First-principles data

* perovskite KMgF3 [Pm-3m]: RPBE static k value 7.9; vs measured: static permittivity = 5.39 (single crystal, infrared reflectivity at room temperature)
* NaB15 [#74]: LAK formation energy from the elements -0.08 eV per atom
* BiSbTeSe2 [#160]: r2SCAN0 length of lattice vector a 4.169 Å, length of lattice vector c 30.523 Å; vs measured: a = 4.16, c = 29.41 Å (powder XRD of crushed crystals)
* MnV2O4 [#227]: r2SCAN calculated smallest direct gap 0.54 eV
* Gd(NO3)(OH)2 [P21]: r2SCAN+D3 (remark: in its own antiferromagnetic order) magnetic moment per atom 0.00 Bohr magnetons per atom
* NbMn2 [P63/mmc]: r2SCANh formation energy from the elements 0.07 eV per atom; vs measured: formation enthalpy = -45.2 kJ/mol (at 298 K, by drop calorimetry)
* ε-Cu3Sn [#63]: r2SCAN formation energy from the elements 0.03 eV per atom; vs measured: Cu3Sn (phase not stated): formation enthalpy = -8 kcal/mol (298 K)
* distorted inverse spinel lithium copper vanadate: HSEsol length of lattice vector a 5.582 Å, b-axis lattice constant 5.709 Å, length of lattice vector c 8.688 Å; vs measured: a = 5.652, b = 5.81, c = 8.75 Å (diffraction, on the paper's own axes)
* Fe3Al2Si4 [#63]: BEEF-vdW V/N 12.5 Å³/atom; vs measured: volume = 12.81 Å³/atom (293 K, diffraction)
* CsBiGeS4 [#14]: PBEsol V/N 28.1 Å³/atom; vs measured: volume = 28.72 Å³/atom (153 K, diffraction)
* GdScS3 [#62]: revPBE+D3 formation energy from the elements -2.17 eV per atom
* m-zirconia: optB86b-vdW formation energy from the elements -3.65 eV per atom; vs measured: formation enthalpy = -263.04 kcal/mol (α, monoclinic, single crystal, 298.15 K)
* bismuth copper oxyselenide (BiCuOSe) [#129]: PBE0 formation energy from the elements -0.70 eV per atom
* B2 IrAl: PBE formation energy from the elements -0.93 eV per atom; vs measured: formation enthalpy = -0.961 eV per atom (give or take 0.018, by direct synthesis calorimetry)
* GdNi [#63]: revPBE length of lattice vector a 3.826 Å, b-axis lattice constant 10.535 Å, length of lattice vector c 4.219 Å; vs measured: a = 3.764, b = 10.329, c = 4.242 Å (diffraction, on the paper's own axes)
* cubic GeTe [Fm-3m]: RPBE (remark: of the electrons alone, at long wavelengths) refractive index 8.31, refractive index anisotropy (Δn) 0.000; vs measured: GeTe (R3m): refractive index = 6 (polycrystal, 298 K, zero-frequency limit, electronic part only)
* CaIrO3 [Cmcm]: r2SCAN+rVV10 spin magnetic moment of Ir 0.41 Bohr magnetons
* Li2MoO3(TeO3) [#14], based on the r2SCAN crystal structure: CAM-B3LYP calculated E_g 7.30 eV
* Pd [Fm-3m]: r2SCAN+D4 elastic modulus C33 243 GPa, elastic modulus C44 80.0 GPa, elastic modulus C66 80.0 GPa; vs measured: C44 = 71.6 GPa (single crystal, 298 K)
* CdMoTeO6 [P-421m]: PBE length of lattice vector a 5.346 Å, length of lattice vector c 9.468 Å; vs measured: a = 5.286 Å (tetragonal)
* chalcopyrite zinc tin phosphide [#122]: PBEsol, harmonic, on the crystal relaxed again in that (remark: without LO-TO splitting) ω_max(Γ) 350 cm-1
* scheelite-type barium tungstate: r2SCAN, corrected for spin-orbit coupling calculated smallest direct gap 5.24 eV
* orthorhombic I [Cmce]: PBE (remark: it relaxed far from the starting structure) V/N 51.8 Å³/atom; vs measured: volume = 41.15 Å³/atom (100 K, diffraction)
* CoTiO3 [R-3]: optB86b-vdW formation energy from the elements -2.25 eV per atom; vs measured: formation enthalpy = -1208 kJ/mol (298 K, Kubaschewski's thermochemical tables)